{"formula": "wurtzite GaN", "sg": "P63mc", "xc": "PBE+D3(BJ)", "static dielectric constant κ": 11, "experimental value": "static permittivity 9 (wurtzite)"}
{"formula": "Sc₂O₃", "sg": "R3̄c, #167", "xc": "GGA-PBEsol", "static dielectric constant κ": 20, "experimental value": "Sc2O3 (bixbyite, Ia-3): static permittivity 14"}
{"formula": "C", "sg": "Fd-3m", "case": "+4.5% uniaxial strain along [001], other dimensions held", "xc": "GGA-PBEsol", "static dielectric constant κ": 6, "experimental value": "unstrained C (diamond, Fd-3m): static permittivity 5.68 (at 1 GHz)"}
{"formula": "ordered Mg₀.₅Zn₀.₅O", "sg": "R3̄m, #166", "case": "uniaxial [112̄0] strain of -1.5%", "xc": "GGA-PBEsol", "static dielectric constant κ": 16}
{"formula": "B3 AlSb", "case": "(111) plane strained biaxially by +1.2%", "xc": "GGA-PBEsol", "remark": "doubtful", "static dielectric constant κ": 14, "experimental value": "unstrained AlSb (F-43m): static permittivity 12.04"}
{"formula": "double perovskite Na₂LiAlH₆", "xc": "GGA-PBEsol", "static dielectric constant κ": 12}
{"formula": "KF", "sg": "Fm-3m", "case": "-1% uniaxial strain along [001]", "xc": "GGA-PBEsol", "static dielectric constant κ": 6, "experimental value": "unstrained KF (Fm-3m): static permittivity 5.5 (table mostly at 300 K)"}
{"formula": "anatase TiO₂", "sg": "I4₁/amd, #141", "case": "strained +4.5% in shear between [110] and [001]", "xc": "GGA-PBEsol", "remark": "doubtful: the differences between the cells may be largely numerical noise or rounding", "static dielectric constant κ": 49, "experimental value": "unstrained TiO2 (anatase, I41/amd): static permittivity 31 (298 K, at 1 MHz)"}
{"formula": "Ca₆PSbCl₆", "sg": "P4/mmm, #123", "xc": "GGA-PBE", "static dielectric constant κ": 13}
{"formula": "CH", "sg": "P3̄m1, #164", "case": "strained +4.5% in shear between [112̄0] and [11̄00]", "xc": "PBE+D3(BJ)", "static dielectric constant κ": 4}
{"formula": "orthorhombic InS", "sg": "Pnnm, #58", "case": "at p = 2 GPa", "xc": "GGA-PBEsol", "static dielectric constant κ": 24}
{"formula": "tetragonal perovskite KNbO₃", "case": "(001) plane strained biaxially by -2.4%", "xc": "PBE+D3(BJ)", "remark": "doubtful: it relaxed to a cell whose proportions differ from the given one's by over 8%", "static dielectric constant κ": 64, "experimental value": "unstrained KNbO3 (perovskite, Amm2): static permittivity 700 (298 K)"}
{"formula": "AuCu₃OS", "sg": "R3m, #160", "xc": "GGA-PBE", "remark": "doubtful", "static dielectric constant κ": 9}
{"formula": "2H-WSe₂", "case": "(0001) plane strained biaxially by +1.6%", "xc": "PBE+D3(BJ)", "static dielectric constant κ": 13, "experimental value": "unstrained WSe2 (P63/mmc): static permittivity 9 (along c)"}
{"formula": "ordered Sc₀.₅In₀.₂₅Ga₀.₂₅N", "sg": "P2/m, #10", "xc": "GGA-PBEsol", "static dielectric constant κ": 65}
{"formula": "ordered Sn₀.₂₅Ge₀.₇₅O₂", "sg": "Cmmm, #65", "case": "under uniaxial strain of -4.5% in the [001] direction, other dimensions fixed", "xc": "GGA-PBE", "static dielectric constant κ": 15}
{"formula": "stishovite (SiO₂)", "sg": "P4₂/mnm, #136", "xc": "DFT-LDA", "static dielectric constant κ": 10, "experimental value": "SiO2 (amorphous, fused quartz): static permittivity 3.9 (at 1 MHz)"}
{"formula": "ordered In₀.₂₅Sc₀.₂₅Al₀.₅N", "sg": "P3m1, #156", "case": "at p = 3 GPa", "xc": "GGA-PBE", "static dielectric constant κ": 11}
{"formula": "wurtzite MgTe", "sg": "P63mc", "case": "started as Cmc21", "xc": "GGA-PBEsol", "static dielectric constant κ": 8, "experimental value": "static permittivity 6.1 (β, wurtzite)"}
{"formula": "GaAl2P2As", "sg": "Imm2", "xc": "GGA-PBEsol", "static dielectric constant κ": 12}
{"formula": "KSrCO3F", "sg": "P-6m2", "xc": "r2SCAN meta-GGA", "static dielectric constant κ": 11}
{"formula": "scheelite ThGeO₄", "xc": "r2SCAN+D3(BJ)", "static dielectric constant κ": 19}
{"formula": "ordered Cd₀.₂Mg₀.₈S₀.₂Se₀.₈", "sg": "Imm2, #44", "xc": "r2SCAN+D3(BJ)", "static dielectric constant κ": 7}
{"formula": "monoclinic KO₃Cl", "case": "strained +2.25% in shear between [100] and [010]", "xc": "GGA-PBEsol", "static dielectric constant κ": 5, "experimental value": "unstrained KO3Cl (P21/m): static permittivity 5.1 (295 K, dielectric measurement at 2 MHz)"}